Task: estimate the PET-MAD-S 1.6+D3(BJ) (machine-learned potential) result for NaAgS in Cmme (remark: doubtful: it relaxed to a cell whose proportions differ from the given one's by over 8%).
Answer: bulk modulus B 32 GPa

Task: estimate the DFT-PBEsol result for HfPb2GeO8 in Cmmm.
Answer: bulk modulus B 173 GPa

Task: estimate the DFT-PBEsol result for MgTiPt6 in P4/mmm.
Answer: bulk modulus B 238 GPa

Task: estimate the DFT-PBEsol result for HfRuRhIn in F$\bar{4}$3m.
Answer: bulk modulus B 203 GPa

Q: What does DFT-PBEsol give for MgCd$_{3}$Se$_{2}$S$_{2}$ in Cmm2?
A: The bulk modulus B is 55 GPa.

Q: What does SevenNet-l3i5+D3(BJ) (machine-learned potential) give for ZnHgS2 in P3m1?
A: The bulk modulus B is 64 GPa.

Q: What does PET-OMAD-S (machine-learned potential) give for Au$_{2}$In in I4/mmm?
A: The bulk modulus B is 105 GPa.

Task: estimate the DFT-PBEsol result for LaIrSiN in P4/nmm.
Answer: bulk modulus B 175 GPa

Q: What does PET-OMAD-S (machine-learned potential) give for Be5STe4 in Imm2?
A: The bulk modulus B is 63 GPa.

Task: estimate the DFT-PBEsol result for Sb$_{2}$Te$_{3}$ in Fdd2 (remark: doubtful: it relaxed to a cell whose proportions differ from the given one's by over 8%).
Answer: bulk modulus B 24 GPa
When Sb2Te3 (R-3m) is measured, the bulk modulus is 40 GPa (equation of state with B' = 4.0).

Q: What does DFT-PBEsol give for Hg$_{2}$ZnSe$_{2}$Te in I$\bar{4}$m2?
A: The bulk modulus B is 51 GPa.

Q: What does MACE-MPA-0+D3(BJ) (machine-learned potential) give for Ba3VSe5 in I4/mcm?
A: The bulk modulus B is 39 GPa.

Q: What does DFT-PBEsol give for Ti$_{2}$V$_{2}$CN in Imm2?
A: The bulk modulus B is 202 GPa.

Task: estimate the DFT-r2SCAN result for Ga2Al3P5 in Imm2.
Answer: bulk modulus B 90 GPa

Q: What does BEEF-vdW give for HfRhAu2 in P4/mmm?
A: The bulk modulus B is 161 GPa.

Q: What does PET-OMat-S (machine-learned potential) give for Ca$_{4}$GeAs in P4/mmm?
A: The bulk modulus B is 37 GPa.

Task: estimate the SevenNet-l3i5 (machine-learned potential) result for CdYAl$_{4}$ in Immm.
Answer: bulk modulus B 60 GPa

Q: What does rVV10 give for BaSb2Te4 in R-3m?
A: The bulk modulus B is 34 GPa.

Task: estimate the DFT-PBEsol result for SnPAsO6 in P312.
Answer: bulk modulus B 138 GPa

Q: What does DFT-PBEsol give for ScOF in Pnma?
A: The bulk modulus B is 141 GPa.

Task: estimate the DFT-PBEsol result for Ga$_{2}$AlN$_{2}$P in P3m1.
Answer: bulk modulus B 135 GPa

Task: estimate the DFT-PBEsol result for LaRhPt in Imma.
Answer: bulk modulus B 161 GPa

Task: estimate the PET-MAD-S 1.6 (machine-learned potential) result for Ge$_{7}$C in Amm2.
Answer: bulk modulus B 77 GPa

Q: What does DFT-PBEsol give for Nb$_{3}$Ti$_{3}$Ge$_{2}$Si in P$\bar{6}$2m?
A: The bulk modulus B is 176 GPa.